Simulation summary

crystal	space group	system	experiment	method	remark	result
lithium tantalum niobium oxide (Li₂TaNbO₆)	C2	+1% uniaxial strain parallel to [001]	-	PBEsol	-	lattice constant a 5.042 Å; lattice constant b 9.592 Å; lattice constant c 5.094 Å; density 5.295 g/cm³; mean distance to the nearest neighbour 1.978 Å; shortest distance from O to its first shell of neighbours 1.951 Å
CoAl3	P4/mmm	+0.8% biaxial strain in the (001) plane	-	LDA	without LO-TO splitting	top optical phonon 318 cm⁻¹
Hf₂SiN₄	I-42d	lattice fixed to that of Ge₂SiN₄	-	WC	-	calculated smallest direct gap 1.160 eV
InCd₃ intermetallic	Pm-3m	lattice fixed to that of NbCd₃	-	r2SCAN	-	calculated band gap 0.00 eV
indium monosulfide (InS)	-	2D slab, uniaxial ε = +1.2% along the shortest lattice translation	-	r2SCAN	-	electron affinity 4.35 eV
β-quartz germanium dioxide	P6₂22	-	-	PBE	-	mean electron mass 0.41 electron masses
Zn₂SnGeO₆	R3	-	-	PBE	-	mean electron mass 0.18 electron masses
manganese mercury telluride (Mn₂HgTe₃)	I-4m2	FM spin arrangement	-	PBEsol	-	largest spin moment on one atom 4.225 μB
Ti₄S₅Se₃	P3m1	P3m1 ordering, 25% unlike pairs	-	rev-vdW-DF2	-	density of states within about 0.4 eV of the Fermi level 0.438 states/eV per atom
hcp tin	-	starting from hexagonal close packing	Sn (I41/amd): volume = 27.06 Å³/atom (298 K, diffraction)	PBEsol	-	volume 26.2 Å³ per atom
hafnium niobium selenide (HfNbSe₄)	-	2D slab, +1% in-plane uniaxial strain perpendicular to the shortest lattice vector, other dimensions fixed	-	PBEsol+SOC	doubtful	density of states within about 0.2 eV of the Fermi level 0.433 states/eV per atom
MoAg intermetallic	Cmmm	-1.2% uniaxial strain parallel to [100]	-	PBE	-	density of states within about 0.2 eV of the Fermi level 0.693 states/eV per atom; mean Fermi velocity 5.639 10⁵ m/s; energy relative to the unstrained cell 0.235 meV/atom; uniaxial stress, positive in tension -0.476 GPa